Simulation summary

Experiment gives ZnSe0.5Te0.5 (alloy, F-43m) a band gap of 2.12 eV. We ran G0W0 with spin-orbit coupling on Zn2TeSe (Pna21) and found that its calculated band gap is 2.45 eV. We ran r2SCAN meta-GGA on MgZr$_2$Fe$_2$ (P4/mbm, no. 127) and found that its calculated band gap is 0.00 eV. We ran r2SCAN meta-GGA on CoAl$_2$ (I4/mmm, no. 139) and found that its calculated band gap is 0.00 eV. We ran HSE06 hybrid DFT on Fr$_6$Te$_2$S (Pnma, no. 62) and found that its calculated band gap is 2.19 eV. We ran DD-RSH-CAM with spin-orbit coupling on zircon-type YAsO4 (I41/amd) and found that its calculated band gap is 8.15 eV. When Ni2ZnAs2 (R-3m) is calculated with r2SCAN+rVV10, the calculated band gap is 0.00 eV. When CuInAlTe4 (P21) is calculated with r2SCAN+rVV10, the calculated band gap is 0.36 eV. When K$_4$MnFe$_3$O$_8$ (P$\bar{4}$, no. 81) is calculated with HSE06 hybrid DFT, the calculated band gap is 2.80 eV. When W$_4$Ge$_3$ (P4/nmm, no. 129) is calculated with r2SCAN meta-GGA, the calculated band gap is 0.00 eV. We ran HSE06 hybrid DFT on Li$_2$Sc$_3$Cr$_3$O$_6$(CO$_3$)$_4$ (P$\bar{1}$, no. 2) and found that its calculated band gap is 4.41 eV. Experimentally, Y2MgS4 (phase not stated) has a band gap of 2.38 eV (monoclinic). We ran HSEsol on spinel Y$_2$MgS$_4$ and found that its calculated band gap is 2.68 eV. In experiments on TaO2 (P42/mnm), the band gap is 0.3 eV (film, spectroscopic ellipsometry). When TaO$_2$ (P2$_1$/c, no. 14) is calculated with HSE06 hybrid DFT, the calculated band gap is 0.91 eV. We ran r2SCAN meta-GGA on Ti6Mo2Fe11 (P-6m2) and found that its calculated band gap is 0.00 eV. When BiTaO$_5$ (Cc, no. 9) is calculated with G0W0 with spin-orbit coupling, the calculated band gap is 2.21 eV. We ran HSE06 hybrid DFT on Na$_3$Li$_2$Fe$_3$Zr$_4$O$_{15}$ (P$\bar{6}$2m, no. 189) and found that its calculated band gap is 3.31 eV. When ZrN (phase not stated) is measured, the band gap is 0 eV (metallic, no gap). We ran HSE06 hybrid DFT on ZrN (P6$_3$/mmc, no. 194) and found that its calculated band gap is 0.00 eV.